Calculations on an ultrathin sheet of β-gallium(II) sulfide (space group P6_3/mmc) (layer count 1) with DFT-LDA yield an electron affinity of 3.94 eV.

With DFT (PBE), we obtain for the (11-20) surface plane of BaHgO2 (space group R-3m) (d_slab = 8.4 Å) an electron affinity of 2.11 eV.

With rSCAN, we obtain for an ultrathin sheet of In4BrCl3 an electron affinity of 2.51 eV.

With DFT (PBEsol), we obtain for hafnium-site zirconium in a sheet of SnGeHf2O6 (1 out of 6) (remark: doubtful) an electron affinity of 2.90 eV.

With r2SCAN meta-GGA, we obtain for the (010) surface plane of hafnium titanate (space group Pc) (d_slab = 14.8 Å) an electron affinity of 4.28 eV.

Calculations on the (11-20) surface plane of germanium monosulfide (space group R3m) (d_slab = 9.4 Å) with HSE06@PBE yield an electron affinity of 3.80 eV. In the lab, GeS (Pnma) shows an electron affinity of 4.11 eV (photoemission ionisation energy minus band gap).

Calculations on an ultrathin sheet of ZrHf2S6 with DFT (PBEsol) yield an electron affinity of 5.26 eV.

With r²SCAN+rVV10, we obtain for the (110) surface plane of zincblende gallium bismuthide (space group F-43m) (d_slab = 11.2 Å) an electron affinity of 4.08 eV.